Computed values

DFT (r2SCAN) predicts that KTi3NbO9 (Pmn21, No. 31) has a mean atomic volume of 12.9 A^3/atom. DFT (r2SCAN) predicts that Y3Sc2In3 (P63/mcm, No. 193) has a mean atomic volume of 26.8 A^3/atom. DFT (r2SCAN) gives Ca2Pd3Al (R-3m, No. 166) a mean atomic volume of 18.9 A^3/atom. r²SCAN+rVV10 gives ScPtBi (F-43m, No. 216) a mean atomic volume of 22.5 A^3/atom. DFT-PBE gives InSn3Te4 (Pm-3m, No. 221) a mean atomic volume of 32.5 A^3/atom. DFT (r2SCAN) predicts that NaPO3NH3 (P63) has a mean atomic volume of 9.5 A^3/atom. hybrid DFT (HSE06) predicts that CaHg2B6O12 (P-1, No. 2) has a mean atomic volume of 12.6 A^3/atom. r²SCAN+rVV10 gives CsPdTe2 (Cmce) a mean atomic volume of 36.3 A^3/atom. r²SCAN+rVV10 predicts that ScRu3C (Pm-3m) has a mean atomic volume of 13.2 A^3/atom. r²SCAN+rVV10 gives Cs2Pb2O3 (R3m, No. 160) a mean atomic volume of 28.0 A^3/atom. DFT (r2SCAN) predicts that L12 ZrRh3 has a mean atomic volume of 15.2 A^3/atom. When it is measured, the volume is 15.14 Å³/atom (diffraction). DFT (r2SCAN) predicts that HgF2 (Fm-3m) has a mean atomic volume of 14.3 A^3/atom. Experiment gives it a volume of 14.17 Å³/atom (diffraction).